First-principles data

* ScZrN$_2$ (space group P4/mmm, #123): optPBE-vdW average volume per atom 12 Å3/atom
* Ti$_3$Pd$_5$ (space group P4/mmm, #123), under biaxial strain of -0.8% in the (110) plane: PET-MAD-S 1.6 (machine-learned potential) average volume per atom 15 Å3/atom
* KNO3 (space group Pmmn): PBEsol average volume per atom 14 Å3/atom; vs experimental value: KNO3 (R3m): volume = 15.53 Å³/atom (298 K, diffraction)
* WHfS$_2$Se$_2$ (space group R3m, #160): SCAN+rVV10 average volume per atom 21 Å3/atom
* NaSbTe$_2$ (space group P4mm, #99): HSE06 average volume per atom 32 Å3/atom
* YSc$_2$AlN$_4$ (space group R$\bar{3}$m, #166), under biaxial strain of +1.6% in the (10$\bar{1}$0) plane: r2SCAN average volume per atom 12 Å3/atom
* HfAgZnIn (space group P4mm, #99): PBEsol average volume per atom 18 Å3/atom
* LaZn$_4$In (space group Cmmm, #65): PBEsol average volume per atom 19 Å3/atom
* Cu4Sn2S2Te3Se (space group P1): MACE-MPA-0 (machine-learned potential) average volume per atom 25 Å3/atom
* Co$_{10}$TiAl (space group Imm2, #44): EAM (force field) average volume per atom 12 Å3/atom
* InAl$_4$Sb$_5$ (space group I$\bar{4}$m2, #119), under biaxial strain of -1.6% in the (001) plane: PBEsol average volume per atom 30 Å3/atom
* Mn2RuC6As6 (space group P-31m): HSE06 average volume per atom 23 Å3/atom
* Al$_2$PAs (space group C2/m, #12): PET-OMAD-S (machine-learned potential) average volume per atom 22 Å3/atom
* CaF2 (space group Fm-3m): mBEEF average volume per atom 14 Å3/atom; vs experimental value: volume = 13.59 Å³/atom (diffraction)
* MoPd$_4$ (space group I4/m, #87), under biaxial strain of +2% in the (001) plane: PBEsol average volume per atom 15 Å3/atom
* famatinite Cu$_3$SbS$_4$: BLYP average volume per atom 22 Å3/atom; vs experimental value: volume = 19.49 Å³/atom (diffraction)
* PtPbO₄ (space group No. 10): PBEsol average volume per atom 12 Å3/atom
* Ru$_5$Si (space group Cmmm, #65): PBEsol average volume per atom 13 Å3/atom
* SrAl$_2$C$_2$ (space group P$\bar{3}$m1, #164): r2SCAN+SOC average volume per atom 14 Å3/atom
* LaFeF$_6$ (space group Fm$\bar{3}$m, #225), under biaxial strain of -1.6% in the (110) plane: r2SCAN average volume per atom 19 Å3/atom
* Ag2In (space group Fd-3m): PET-OMat-S (machine-learned potential) average volume per atom 21 Å3/atom
* BiSb$_3$O$_8$ (space group C2, #5): r2SCAN average volume per atom 13 Å3/atom
* MnAlSi (space group I4mm): WC average volume per atom 12 Å3/atom
* AgF$_2$ (space group P2$_1$/c, #14), under biaxial strain of +1% in the (001) plane: HSE06 average volume per atom 16 Å3/atom; vs experimental value: unstrained AgF2 (Pbca): volume = 13.59 Å³/atom (diffraction)